We ran PBEsol on Pt substituting for Au in Li2AuSn2 (Fddd) (1 in 6) and found that its DOS near E_F (about ±0.4 eV) is 0.280 states/eV per atom.
When neutral silver on the yttrium site in Y2AgGe2 (P4/mbm, #127) (simulation box of 30 atoms) is calculated with PBEsol, the DOS near E_F (about ±0.4 eV) is 0.448 states/eV per atom.
When Ba4Sr2O5N (C2/c, #15) (dopants far apart) is calculated with B3LYP (remark: doubtful: it includes the strain energy of another functional's geometry), the energy change ΔE on forming the pair from isolated defects is -0.051 eV.
We ran PBEsol on the (10-10) surface of HfPo (P63/mmc) (6.4 Å film) and found that its theoretical bandgap is 0.00 eV.
When a neutral Al-on-Ti antisite in Ti2NbRu6Al3 (C2/m) (24-atom cell, from the pure elements) is calculated with PET-MAD-S 1.6 (machine-learned potential), the E_f is 0.90 eV.
We ran MS0 on Cd2SPo (1 1 0) (I-42d, #122) (d_slab = 4.4 Å) and found that its electron affinity χ is 3.48 eV.
We ran HSE06 on platinum incorporated on the aluminum sublattice in 2H-AgAlO2 (25% Pt-doped) and found that its theoretical widest gap in the density of states around E_F is 1.030 eV and its theoretical ε(lowest unoccupied) − ε(highest occupied) is 0.000 eV. When undoped AgAlO2 (Pna21) is measured, the band gap is 2.95 eV (powder).
We ran HSE12s on B19 TiAu (1 0 0) (d_slab = 9.2 Å) (remark: doubtful: it includes the strain energy of another functional's geometry) and found that its E_surf is 1.54 J/m2.
When Zr3Mn2Au (P4/mmm, #123) is calculated with HSE06 (remark: doubtful: it includes the strain energy of another functional's geometry), the E_form is 0.22 eV per atom.
When neutral interstitial sulfur in Y2CS (R-3m, #166) (simulation box of 28 atoms) is calculated with HSE06, the theoretical widest gap in the density of states around E_F is 0.798 eV and the theoretical ε(lowest unoccupied) − ε(highest occupied) is 0.798 eV.
We ran MS-PBEl on a neutral gallium vacancy in ScTi2Ga4 (I4/mmm, #139) (simulation box of 28 atoms) and found that its DOS near E_F (about ±0.4 eV) is 0.799 states/eV per atom.
When Mg2GaBiN4 (Pmc2_1, #26) is calculated with PBEsol, the compression modulus is 124 GPa.
When Bi substituting for Ba (10-fold site) in BaIrO3 (C2/c) (1 in 6) is calculated with r²SCAN, the cell parameter a is 5.735 Å, the lattice parameter b is 9.923 Å, the lattice parameter c is 14.32 Å, the average distance from the impurity site to the 10 nearest atoms is 2.748 Å and the ΔV/V (per-atom volumes) is -0.605 %.
When CoNi5Zn6 (0 1 0) (Cmmm, #65) (d_slab = 17.4 Å) is calculated with r²SCAN, the E_surf is 1.78 J/m2.
We ran r²SCAN on molybdenum incorporated on the tantalum sublattice (site 3 of 3) in Ta3WO6 (R3, #146) (substitution level 1/12) and found that its average distance from the impurity site to the 6 nearest atoms is 2.146 Å.
When RuCo5 (P-3m1, #164) is calculated with r²SCAN, the cell parameter a is 2.547 Å and the lattice parameter c is 24.23 Å.
When niobium incorporated on the titanium sublattice in anatase TiO2 (biaxial ε_∥ = -1% on (001), 25% Nb) is calculated with PBEsol (remark: doubtful), the net spin magnetization integrated over the cell is 0.325 Bohr magnetons and the highest spin magnetic moment among all atomic sites is 0.121 Bohr magnetons.
We ran PBEsol on MgHg4STe4 (1 0 0) (Imm2, #44) (d_slab = 9.1 Å) and found that its electron affinity χ is 4.56 eV.
We ran LDA on MgHgTe2 (1 1 0) (I-42d, #122) (d_slab = 9.1 Å) and found that its ionisation energy is 5.56 eV.
We ran N12 on TiNbO4 (1 0 0) (Pmma, #51) (d_slab = 5.8 Å) (remark: doubtful: it includes the strain energy of another functional's geometry) and found that its E_surf is 0.18 J/m2.
When the (100) surface of BaFeSi3 (I4mm) (10.6 Å film) is calculated with HSE06, the theoretical bandgap is 0.00 eV.
We ran HSE06 on La2Zn2In (1 0 0) (P4/mbm, #127) (d_slab = 7.2 Å) and found that its work function Φ is 2.63 eV.
We ran LDA on FeNiB (Ima2, #46) and found that its DOS near E_F (about ±0.4 eV) is 0.848 states/eV per atom, its spin polarization near the Fermi level is -38.48 % and its highest spin magnetic moment among all atomic sites is 1.792 Bohr magnetons.
When WAg (1 0 0) (Cmme, #67) (d_slab = 6.3 Å) is calculated with PBEsol, the E_surf is 2.14 J/m2.
When Au substituting for Sc in YScO3 (Pnma) (1 in 8) is calculated with HSE06, the cell parameter a is 5.714 Å, the lattice parameter b is 7.936 Å, the lattice parameter c is 5.419 Å, the average distance from the impurity site to the 6 nearest atoms is 2.173 Å and the ΔV/V (per-atom volumes) is 0.740 %.
We ran HSE06 on a neutral bismuth vacancy in KP2BiS6 (P2_1, #4) (simulation box of 40 atoms) and found that its theoretical widest gap in the density of states around E_F is 1.825 eV, its theoretical ε(lowest unoccupied) − ε(highest occupied) is 1.111 eV, its net spin magnetization integrated over the cell is 1 Bohr magnetons and its highest spin magnetic moment among all atomic sites is 0.277 Bohr magnetons. Measurements on KP2BiS6 (P21) find an optical gap of 2.3 eV (give or take 0.1, at room temperature, by diffuse reflectance, on a powder).
When Fe2PtNi (I4/mmm, #139) is calculated with PBEsol, the DOS near E_F (about ±0.4 eV) is 0.807 states/eV per atom, the spin polarization near the Fermi level is -21.68 % and the highest spin magnetic moment among all atomic sites is 2.731 Bohr magnetons.
We ran PBEsol on a neutral lanthanum vacancy (site 2 of 5) in La14YAl (P4/mmm, #123) (simulation box of 32 atoms) and found that its DOS near E_F (about ±0.4 eV) is 1.487 states/eV per atom.
We ran PBEsol on Mo2CrRuN4 (10-10) (P-3m1, #164) (d_slab = 12.2 Å) (remark: doubtful) and found that its magnetic moment is 0.07 μB per atom.
When a neutral arsenic vacancy in a sheet of Sb3AsS6 (simulation box of 40 atoms) is calculated with HSE06 (remark: doubtful), the ionisation energy is 5.57 eV.
When CdSeO4 (1 0 0) (Pmn2_1, #31) (d_slab = 9.9 Å) is calculated with r²SCAN, the electron affinity χ is 5.43 eV.
We ran r²SCAN on C substituting for N in epsilon-Ti2N (P42/mnm) (1 in 8) and found that its DOS near E_F (about ±0.4 eV) is 0.478 states/eV per atom.